Computed values

Task: estimate the r2SCAN+D3(BJ)-ATM result for ZnGa6SiN8 (P-42m).
Answer: volume per atom 11.1 Å³/atom

Q: What does DFT (r2SCAN) give for CdSr₂O₃ (Immm, orthorhombic)?
A: The volume per atom is 15.7 Å³/atom.

Q: What does PET-OMat-S (machine-learned potential) give for GaAuTe₂ (I4̄2d, tetragonal)?
A: The volume per atom is 31.3 Å³/atom.

Task: estimate the DFT-PBEsol result for AlGa₄P₃As₂ (R3m, rhombohedral).
Answer: volume per atom 21.2 Å³/atom

Task: estimate the SG4 result for IrGe₂ (Pnnm, orthorhombic).
Answer: volume per atom 16.8 Å³/atom

Q: What does DFT-PBEsol give for Ga₆N₂P₃As (P3m1, trigonal)?
A: The volume per atom is 17.5 Å³/atom.

Task: estimate the r2SCAN+rVV10 result for MnAg2AuS4 (I-42m).
Answer: volume per atom 21.2 Å³/atom

Task: estimate the r2SCAN+D3(BJ)-ATM result for AlZn₂ (Cmmm, orthorhombic).
Answer: volume per atom 14.8 Å³/atom

Task: estimate the r2SCAN-L result for Cu₂Nb (P6/mmm, hexagonal).
Answer: volume per atom 13.7 Å³/atom

Q: What does DFT (LDA) give for IrCu2Al (I4/mmm)?
A: The volume per atom is 12.4 Å³/atom.

Q: What does DFT (LDA) give for BiTlLi₂Br₆ (R3̄, rhombohedral)?
A: The volume per atom is 30.4 Å³/atom.

Q: What does PET-OMat-S (machine-learned potential) give for Be₄HgCdS₆ (P3m1, trigonal)?
A: The volume per atom is 18.0 Å³/atom.

Task: estimate the hybrid DFT (HSE06) result for SnCoLa₂ (R3m, rhombohedral).
Answer: volume per atom 27.2 Å³/atom

Experimentally, Al2MgS4 (Pnma) has a volume of 19.10 Å³/atom (diffraction).
Task: estimate the vdW-DF result for Al₂MgS₄ (P4̄2m, tetragonal).
Answer: volume per atom 23.0 Å³/atom

Q: What does DFT (r2SCAN) give for InPt₄Cd₃ (I4/mmm, tetragonal)?
A: The volume per atom is 17.1 Å³/atom.

Experiment gives MgSiP2 (I-42d) at ambient pressure a volume of 20.65 Å³/atom (diffraction).
Q: What does PET-OMAD-S (machine-learned potential) give for chalcopyrite MgSiP₂ (P = 0.5 GPa)?
A: The volume per atom is 20.6 Å³/atom.

In the lab, Al2PtLi (Fm-3m) shows a volume of 13.44 Å³/atom (diffraction).
Q: What does HISS give for Al₂PtLi (Fm3̄m, cubic)?
A: The volume per atom is 13.7 Å³/atom.

Q: What does DFT (LDA) give for Al₂RuTi (P6̄m2, hexagonal)?
A: The volume per atom is 14.6 Å³/atom.

Task: estimate the DFT (r2SCAN) result for SnIn₂CaO₆ (R3, rhombohedral) (P = 9 GPa).
Answer: volume per atom 12.4 Å³/atom

Task: estimate the DFT (r2SCAN) result for GaAlSb₂O₈ (P2, monoclinic) (under biaxial strain of -0.5% in the (001) plane).
Answer: volume per atom 10.2 Å³/atom

Q: What does DFT-PBEsol give for Ga₂N (I4₁/amd, tetragonal)?
A: The volume per atom is 12.7 Å³/atom.

Q: What does DFT (LDA) give for NiPt₂Zr (P4/mmm, tetragonal)?
A: The volume per atom is 14.6 Å³/atom.

Q: What does PET-OMat-S (machine-learned potential) give for Zr6CN5 (R32)?
A: The volume per atom is 12.6 Å³/atom.

Q: What does HSE12 give for Zn₂Be₂TeSe₃ (Pm, monoclinic) (under biaxial strain of +2% in the (100) plane)?
A: The volume per atom is 21.9 Å³/atom.